crystal	symmetry	case	theory	remark	result	observed
hcp Al	P63/mmc	+1.6% uniaxial strain along [0001], other dimensions held	LDA	-	mean density of states in a window of roughly ±0.2 eV centred on E$_F$ 0.410 states/eV per atom; Fermi velocity averaged over the Fermi surface 15.21 10⁵ m/s; σ (uniaxial, tension positive) 1.704 GPa	-
GaAlCo$_3$Sr	P6$_3$/mmc	-	PBEsol	-	calculated energy band gap 0.00 eV	-
C15 Cr$_2$Nb	-	-2.4% uniaxial strain along [110]	PBEsol	-	mean density of states in a window of roughly ±0.2 eV centred on E$_F$ 1.130 states/eV per atom; strain energy per atom 4.717 meV/atom; σ (uniaxial, tension positive) -4.695 GPa	-
BiPO4	Cmcm	at 6 GPa	PBEsol	without LO-TO splitting	highest Γ-point phonon frequency 1060 cm-1	BiPO4 (P21/c) at ambient pressure: highest zone-centre phonon = 1076 cm⁻¹ (FTIR of powder)
Rb4H4TeS3	Cm	-	HSE06	-	calculated energy band gap 2.15 eV	-
MoAl	Fd-3m	-	r2SCAN	without LO-TO splitting	highest Γ-point phonon frequency 363 cm-1	-
AlAu$_5$Cd	P4/mmm	-	r2SCAN+SOC	-	mean density of states in a window of roughly ±0.2 eV centred on E$_F$ 0.286 states/eV per atom	-
CuSnF6	P-1	-	HSE06	-	longest center-to-vertex distance in the Cu coordination polyhedron 1.936 angstrom	-
ZnCaBaCs$_2$Se$_4$	Cm	+3% biaxial strain in the (010) plane	HSE06	-	calculated minimum direct energy gap 2.505 eV	-
NaLiTiF6	P312	-	mBEEF	doubtful	m$_h$* (harmonic average over directions) 3.983 mₑ	-
Cd$_2$CaLi$_2$Te$_4$	C2/m	-	r2SCAN	-	average electron effective mass 0.24 mₑ	-
Al$_3$GaPAs$_3$	Cm	-0.5% biaxial strain in the (010) plane	PBEsol	-	atomic volume 22.0 Å3/atom	-